First-principles data

| Formula | Symmetry | System | observed | Method | Remark | Result |
|---|---|---|---|---|---|---|
| tetragonal Bi₂O₂Te | I4/mmm | - | - | PBE | - | density of states within about 0.2 eV of the Fermi level 0.069 states/eV per atom |
| Nb2Zr2N3 | I4/mmm | +3.6% uniaxial strain along [110], other dimensions held | - | AM05 | - | density of states within about 0.2 eV of the Fermi level 0.467 states/eV per atom; energy relative to the unstrained cell 20.36 meV/atom; uniaxial stress, positive in tension 13.78 GPa |
| rhombohedral Ag₂CoCu₂ | R3m | ε_biax = +1.5% in the (0001) plane | - | PBE | - | density of states within about 0.2 eV of the Fermi level 0.596 states/eV per atom; spin polarisation near the Fermi level -51.43 %; largest spin moment on one atom 1.702 μB |
| tetrataenite (FeNi) | - | ε_biax = -2% in the (001) plane | unstrained FeNi (alloy, Fm-3m): ordered moment = 2.6 μB (for Fe, neutron diffuse scattering) | r2SCAN | - | density of states within about 0.2 eV of the Fermi level 0.527 states/eV per atom; mean Fermi velocity 5.571 10⁵ m/s; spin polarisation near the Fermi level -48.63 %; largest spin moment on one atom 2.802 μB |
| orthorhombic B₄Co₂Mo | Immm | uniaxial [001] strain of -3% | - | PBE | - | density of states within about 0.2 eV of the Fermi level 0.269 states/eV per atom; energy relative to the unstrained cell 13.04 meV/atom; uniaxial stress, positive in tension -17.20 GPa |
| orthorhombic Ni₃Pd₂RuSi₃ | Amm2 | - | - | revPBE | - | density of states within about 0.2 eV of the Fermi level 0.510 states/eV per atom |
| fcc Co | - | - | Co (cubic close-packed (fcc), nanocrystalline, Fm-3m): ordered moment = 1.8 μB (film, 21.6 nm, for Co, 300 K, SQUID magnetometry) | r2SCAN | - | density of states within about 0.2 eV of the Fermi level 0.657 states/eV per atom; mean Fermi velocity 5.435 10⁵ m/s; spin polarisation near the Fermi level -60.49 %; largest spin moment on one atom 1.964 μB |
| Cs2HfVBr6 | P-3m1 | - | - | WC | - | density of states within about 0.2 eV of the Fermi level 0.363 states/eV per atom; spin polarisation near the Fermi level -84.15 %; largest spin moment on one atom 1.685 μB |
| orthorhombic B₂CCdGe | Pmn2₁ | - | - | PBEsol | - | density of states within about 0.2 eV of the Fermi level 0.189 states/eV per atom |
| cubic Ag | Fm-3m | uniaxial [001] strain of +2% | - | PBEsol | - | density of states within about 0.2 eV of the Fermi level 0.262 states/eV per atom; mean Fermi velocity 14.20 10⁵ m/s; energy relative to the unstrained cell 0.393 meV/atom; uniaxial stress, positive in tension 1.064 GPa |
| orthorhombic AuCuSn₂ | Pnnm | - | - | WC | - | density of states within about 0.2 eV of the Fermi level 0.325 states/eV per atom |
| AgNiPI | R3m | - | - | PBEsol | - | density of states within about 0.2 eV of the Fermi level 0.544 states/eV per atom; mean Fermi velocity 3.366 10⁵ m/s |
| cubic AuSn₃ | Pm-3m | - | - | PBEsol | doubtful | density of states within about 0.2 eV of the Fermi level 0.378 states/eV per atom |
| orthorhombic MoN₄Zr₃ | Cmmm | - | - | PBEsol | - | density of states within about 0.2 eV of the Fermi level 0.312 states/eV per atom |
| Fe2PtCo | Pmmm | - | - | r2SCAN | - | density of states within about 0.2 eV of the Fermi level 0.805 states/eV per atom; mean Fermi velocity 3.559 10⁵ m/s; spin polarisation near the Fermi level -66.95 %; largest spin moment on one atom 3.017 μB |
| MoSiC2 | P-4m2 | - | - | PBEsol | - | density of states within about 0.2 eV of the Fermi level 0.668 states/eV per atom; mean Fermi velocity 3.937 10⁵ m/s |
| monoclinic Ag₄CuPdSn₂ | Pm | - | - | vdW-DF-C09 | - | density of states within about 0.2 eV of the Fermi level 0.296 states/eV per atom |
| monoclinic PdPt₃Si₄ | Pm | (100) plane strained biaxially by +2.4%, remaining dimensions unchanged | - | PBEsol | - | density of states within about 0.2 eV of the Fermi level 0.251 states/eV per atom; energy relative to the unstrained cell 21.00 meV/atom; mean in-plane stress, positive in tension 8.968 GPa |
| tetragonal InLaO₄Pd | I4mm | - | - | LDA | doubtful | density of states within about 0.2 eV of the Fermi level 0.120 states/eV per atom |
| orthorhombic Ge₂PdTi | Pmn2₁ | strained +3.38% in shear between [001] and [100] | - | PBE | - | density of states within about 0.2 eV of the Fermi level 0.350 states/eV per atom |
| tetragonal ordered Ga₀.₅In₀.₅N | P4/mmm | - | - | PBE | doubtful | density of states within about 0.2 eV of the Fermi level 0.117 states/eV per atom |
| hexagonal ordered Ru₂Ge₀.₅Sn₀.₅ | P-6m2 | - | - | PBEsol | - | density of states within about 0.2 eV of the Fermi level 1.432 states/eV per atom; spin polarisation near the Fermi level -27.98 %; largest spin moment on one atom 0.492 μB |
| A15 GaMo₃ | - | - | - | LDA | - | density of states within about 0.2 eV of the Fermi level 0.450 states/eV per atom |
| Rh3Si2 | P-3m1 | +2% biaxial strain in the (0001) plane, other dimensions held | - | PBEsol | - | density of states within about 0.2 eV of the Fermi level 0.248 states/eV per atom; energy relative to the unstrained cell 17.43 meV/atom; mean in-plane stress, positive in tension 9.709 GPa |